Calculated properties

| compound | symmetry | system | method | magnetization M [μ_B/atom] | lab value |
|---|---|---|---|---|---|
| K2CoGe2O6 | No. 20 | - | PBE+U | 0.27 | - |
| Sr2Mg2MnF10 | No. 12 | - | PBE+U | 0.00 | - |
| CrI3 | - | sheet | HSEsol | 0.75 | - |
| Heusler MnFe2Al | No. 225 | - | PBE | 0.50 | saturation moment per atom 0.295 μB (spontaneous magnetisation) |
| SbFe7O12 | No. 8 | - | PBE+U | 0.25 | - |
| FeCo9 | No. 187 | pressurized to 3 GPa | WC | 1.61 | - |
| VSnZrSe6 | P3m1 | - | rev-vdW-DF2 | 0.12 | - |
| MoVS4 | No. 187 | - | LDA (VWN) | 0.00 | - |
| Sr2Ni2Zn5F18 | No. 2 | - | PBE+U | 0.15 | - |
| cubic europium titanium oxide | - | - | WC | 1.39 | EuTiO3 (perovskite, slightly tetragonal at low temperature, I4/mcm): saturation moment per atom 1.346 μB (powder, SQUID magnetometry) |
| Fe3Co2Ni | No. 123 | - | RPBE | 2.08 | - |
| Ti2MnOs | No. 225 | - | revPBE | 0.12 | - |